Calculated properties

compound, space group, system, functional, remark, result, observed
zinc-blende BP, F-43m, -, PBEsol, -, static dielectric constant ε0 9.4, static permittivity = 11
Ba4As2O, I4/mmm, in the Ba4Sb2O lattice, PBEsol, -, bulk elastic modulus 28 GPa, -
SnSi5, P3m1, -, PBE, -, average volume per atom 22.7 Å3/atom, -
LaLuAl2O6, Imm2, "(100) plane strained biaxially by -1.5%, remaining dimensions unchanged", PBEsol, -, average nearest-neighbour interatomic distance 1.952 Å; shortest La–neighbor distance in the first coordination shell 2.305 Å; largest La–ligand distance in the first coordination shell 2.469 Å, -
MgGaCH, P4/mmm, in the MgAlCH lattice, PBEsol, without LO-TO splitting, highest-frequency Γ mode without LO–TO splitting 847 1/cm, -
HfZr2TiO8, I-4, ε_biax = +1% in the (110) plane, SevenNet-l3i5 (machine-learned potential), -, average volume per atom 11.4 Å3/atom, -
BaCaTi2O6, P4/mmm, -1.6% uniaxial strain along [110], PBE, -, average volume per atom 12.3 Å3/atom, -
PbAuOF, P4/nmm, -, PBE, -, ΔEf -0.79 eV atom⁻¹, -
Mn2PdZn, P4/mmm, ε_biax = -1.2% in the (001) plane, PET-OMat-S (machine-learned potential), not the ground state, strain energy 1.238 meV/atom; mean biaxial stress (tension positive) -1.090 GPa, -
CoPt2Cu2, R3m, -1.5% uniaxial strain along [11-20], PET-OMat-S (machine-learned potential), -, strain energy 2.452 meV/atom; longitudinal stress in uniaxial tension (+) or compression (−) -4.026 GPa, -
bismuth antimonide (BiSb), P21/m, -, PBE, -, average volume per atom 34.6 Å3/atom, -
LuCuCr3O8, P3m1, -, PBE+U, -, average volume per atom 11.6 Å3/atom, -
1T-SnSSe, -, -, GW (G0W0 from PBE), -, computed VBM–CBM gap 1.35 eV, "SnSSe (alloy, P-3m1): band gap = 1.59 eV (nanostructure, diffuse reflectance)"
Zr6BSn2, P-62m, -, WC+SOC, doubtful, N(E) within ~0.2 eV of EF 0.676 states/eV per atom, -
La5YO9, R3, "(0001) plane strained biaxially by +3.6%, remaining dimensions unchanged", PBEsol, -, computed VBM–CBM gap 3.59 eV, -
CoAg, R-3m, spin polarisation off, PBEsol, -, ΔE vs. the FM-initialized calculation 297.9 meV per Co atom, -
Fe3AlGe, Pm-3m, -, PET-OMat-S (machine-learned potential), -, lowest optical phonon frequency at Γ (imaginary shown as negative) -150.3 1/cm, -
zincblende cuprous bromide, -, -, PBE, -, computed VBM–CBM gap 0.54 eV, "band gap = 3.05 eV (zinc blende, 298 K)"
Hf3NbO8, P4/mmm, -, PBE, -, bulk elastic modulus 249 GPa, -
ZrSnS2Se2, Pm, -, rev-vdW-DF2, -, average volume per atom 25.2 Å3/atom, -
CsKHfF6, P3m1, -, GW (G0W0 from PBE), -, computed VBM–CBM gap 10.62 eV, -
Mn2PtNi5, P4/mmm, [100] axis strained uniaxially by -3%, LDA, -, N(E) within ~0.2 eV of EF 1.286 states/eV per atom; spin polarisation of the electronic states near the Fermi level 22.75 %; maximum spin magnetic moment on a single atom 2.983 Bohr magnetons, -
ordered W0.25Mo0.75Te2, Imm2, -, PBE, doubtful, effective mass of electrons 0.48 mₑ, -
Ca6BiPbN2, Fm-3m, -, PET-OMat-S (machine-learned potential), -, polycrystalline shear modulus in the Voigt-Reuss-Hill approximation 41.23 GPa; Young's modulus E in the Hill approximation 98.07 GPa; second-order elastic constant C11 100.3 GPa; second-order elastic constant C12 28.75 GPa; second-order elastic constant C44 45.35 GPa; Hill-averaged Poisson ratio 0.189, -
La4PdNiO8, C2/m, -, PBE, not the ground state, average volume per atom 15.0 Å3/atom, -
HfSi3C4, P3m1, at 10 GPa, PBE, -, hole conductivity effective mass (directional harmonic mean) 2.447 mₑ, -
indium(III) sulfide (In2S3), R-3m, -, LDA, without LO-TO splitting, highest-frequency Γ mode without LO–TO splitting 291 1/cm, "In2S3 (tetragonal defect spinel, I41/amd): highest zone-centre phonon = 367 cm⁻¹ (Raman scattering)"
GeSb2Se4, I-4m2, at 4 gigapascals, revPBE, -, average volume per atom 26.1 Å3/atom, -
MnNiP2S6, C2, ε_biax = -3.6% in the (001) plane, LDA, doubtful: the gap is so narrow that the bands may be crossed or inverted, computed VBM–CBM gap 0.02 eV, -
PbZrO2Se, P4mm, -, LDA, -, average volume per atom 18.8 Å3/atom, -
Co6GeSi5, Pmm2, -2.25% uniaxial strain along [001], PBE, -, N(E) within ~0.4 eV of EF 0.688 states/eV per atom; spin polarisation of the electronic states near the Fermi level -4.02 %; maximum spin magnetic moment on a single atom 0.418 Bohr magnetons, -
bismuth oxyselenide (Bi2O2Se), I4/mmm, ε_biax = +3.6% in the (110) plane, PBEsol, -, lowest optical phonon frequency at Γ (imaginary shown as negative) -35.71 1/cm, -